Computed values

crystal, space group, case, method, remark, result, measured
Co2FeNi, R-3m, -, DFT (PBEsol), -, magnetization M 1.6 μB per atom, -
BNiO4Sc, Pmc2_1, -, PBE+U, -, enthalpy of formation -2.8 eV atom⁻¹, -
AlAsGaN, R3m, on the lattice of GaAlNP, DFT (PBE), -, calculated band-gap energy 0.0 eV, -
HfO8Ti2V, Cmmm, -1.6% uniaxial strain along [100], vdW-DF-C09, -, largest local magnetic moment (spin contribution) 0.829 μ_B, -
Cu8SbAs3, Amm2, -, PET-OMAD-S (machine-learned potential), -, enthalpy of formation 0.0 eV atom⁻¹, -
ordered GaP0.5As0.5, P-4m2, +1% biaxial strain in the (100) plane, DFT (r2SCAN), -, static εr 13, -
BaMnO3, P6_3mc, -, SCAN, -, largest local magnetic moment (spin contribution) 2.678 μ_B, "BaMnO3 (hexagonal, P63/mmc): ordered moment = 3 μB (for Mn, 1.8 K)"
AgFe2LiO6, R32, -, DFT (PBEsol), -, largest local magnetic moment (spin contribution) 2.036 μ_B, -
B2HgO6Ti, R-3, "+1.5% biaxial strain in the (0001) plane, other dimensions held", DFT (PBEsol), -, calculated minimum vertical band gap 2.459 eV, -
CoFe3, Cmmm, -, DFT (PBE), -, longest Fe bond length in the first coordination shell 2.475 angstrom, -
NbO8Ti2Y, I-4, -, MACE-MPA-0 (machine-learned potential), -, elastic tensor component C11 270.3 GPa; elastic tensor component C12 196.9 GPa; elastic tensor component C13 108.3 GPa; elastic tensor component C33 191.8 GPa; elastic tensor component C44 -13.52 GPa, -
BaTiO3, Pm-3m, on the lattice of PbTiO3, PET-OMat-S (machine-learned potential), without LO-TO splitting, highest Γ-point phonon frequency 482 cm⁻¹, "unstrained BaTiO3 (P4mm): highest zone-centre phonon = 519 cm⁻¹ (polycrystal, Raman)"
Cd2In3O8Sc, R-3m, -, MACE-MPA-0 (machine-learned potential), -, elastic tensor component C44 39.45 GPa, -
InGa3O6, Cm, "+1.5% biaxial strain in the (001) plane, other dimensions held", HSE06@PBE, -, calculated band-gap energy 3.0 eV, "In0.5Ga1.5O3 (alloy, monoclinic beta-Ga2O3 type (dominant), C2/m): band gap = 4.55 eV (film)"
AgPSe2, C2/m, -, DFT (PBE), -, calculated minimum vertical band gap 0.198 eV, -
orthorhombic tridymite (SiO2), C2221, -, DFT (r2SCAN), -, me* 0.55 m_0, "SiO2 (amorphous): electron mass = 0.5 m_e (film, tunnelling effective mass, thermally grown thin oxide, Fowler-Nordheim tunnelling)"
GeSSe, -, sheet, DFT (PBE), without LO-TO splitting, highest Γ-point phonon frequency 360 cm⁻¹, -
SnSiC2, P3m1, -, RPBE+D3, -, calculated band-gap energy 1.7 eV, -
Al2N5Sc2Y, R-3m, R3m order with 40% unlike pairs, PET-OMAD-S (machine-learned potential), -, mean atomic volume 11 Å³/atom, -
ordered Sn0.25Ge0.5Si0.25O2, C2/m, +3% biaxial strain in the (001) plane, rigid-ion Morse (force field), -, strain energy 24.76 meV per atom; mean in-plane normal stress in the tension-positive convention 12.99 GPa, -
ordered Si0.5Ge0.5, P6_3/mmc, -, PET-OMAD-S (machine-learned potential), -, Voigt–Reuss–Hill shear modulus 27.41 GPa; E_Hill 73.94 GPa; structural energy difference relative to the Cm form 263.9 meV per atom, -
L12 MnPt3, -, -, DFT (PBEsol), -, magnetization M 1.0 μB per atom, "saturation moment per atom = 1.03 μB (Cu3Au type, 77 K)"
CoNiSi4, P4/mmm, "+2% biaxial strain in the (001) plane, other dimensions held", DFT (PBE), -, calculated band-gap energy 0.0 eV, -
CoGe4Ni7Si4, Pm, +1% biaxial strain in the (010) plane, SevenNet-0 (machine-learned potential), -, mean atomic volume 13 Å³/atom, -